Computed values

Within r²SCAN, Sr₄Zr₃O₁₀ (Pbca, #61) is found to have a volume per atom of 14.5 Å³ per atom.
YBr₂F (Immm, #71) was studied in r²SCAN+rVV10, where its volume per atom equals 28.2 Å³ per atom.
Within r²SCAN, La₃Zn₂Si₂ (C2/m, #12) is found to have a volume per atom of 24.2 Å³ per atom.
Sr₁₁Ga₄Sn₃ (Fm-3m, #225) was studied in r²SCAN, where its volume per atom equals 35.4 Å³ per atom.
Within r²SCAN+rVV10, Ta₄Pd₃Te₁₆ (C2/m, #12) is found to have a volume per atom of 27.2 Å³ per atom. In the lab, Ta4Pd3Te16 (C2/m) shows a volume of 26.26 Å³/atom (diffraction).
Co3Ni3Rh2 (Pmmn) was studied in r²SCAN, where its volume per atom equals 11.6 Å³ per atom.
Within r²SCAN+rVV10, C₂₈H₁₈N₆ (P-1, #2) is found to have a volume per atom of 9.4 Å³ per atom. In the lab, it shows a volume of 10.11 Å³/atom (273 K, diffraction).
Ti₂Mo₅ (R-3m, #166) was studied in r²SCAN, where its volume per atom equals 15.6 Å³ per atom.
Tl4Mg3SnF12 (Im-3m) was studied in r²SCAN, where its volume per atom equals 15.1 Å³ per atom.
Y2MgCrO6 (P-1) was studied in r²SCAN+U, where its volume per atom equals 11.0 Å³ per atom.
Within r²SCAN, La₂RuRhP₂O₂ (P-4m2, #115) is found to have a volume per atom of 17.4 Å³ per atom.
Within r²SCAN+rVV10, SnC₅ONH₄SCl (P-1, #2) is found to have a volume per atom of 13.5 Å³ per atom. Experimentally, it has a volume of 13.88 Å³/atom (150 K, diffraction).
LaPd₆Au₅ (Immm, #71) was studied in r²SCAN, where its volume per atom equals 17.3 Å³ per atom.
Within r²SCAN+rVV10, Cs2K2CdAs2 (R-3m) is found to have a volume per atom of 42.5 Å³ per atom.
H₄N₂SO₂ (Fdd2, #43) was studied in r²SCAN+rVV10, where its volume per atom equals 9.2 Å³ per atom.
ZrCr₃Ge₂ (P6₃/mmc, #194) was studied in r²SCAN, where its volume per atom equals 15.7 Å³ per atom.
Within r²SCAN, Tl₃Mg₂CdF₉ (P-3m1, #164) is found to have a volume per atom of 14.6 Å³ per atom.
MgVTeO₆ (P-31c, #163) was studied in r²SCAN, where its volume per atom equals 11.0 Å³ per atom.
Ca₃PdZn₂ (Pnma, #62) was studied in r²SCAN, where its volume per atom equals 26.0 Å³ per atom.
SrMgAu2Ge2 (P-3m1) was studied in r²SCAN, where its volume per atom equals 21.2 Å³ per atom.
Sc4RuRh2 (R-3m) was studied in r²SCAN, where its volume per atom equals 18.6 Å³ per atom.
Cu₂NiTaO₆ (P1, #1) was studied in r²SCAN+U, where its volume per atom equals 10.3 Å³ per atom.
Within r²SCAN, YRhGa₅ (P4/mmm, #123) is found to have a volume per atom of 17.9 Å³ per atom.
C₁₃H₁₇BrO₃ (P2₁, #4) was studied in r²SCAN+rVV10, where its volume per atom equals 9.2 Å³ per atom.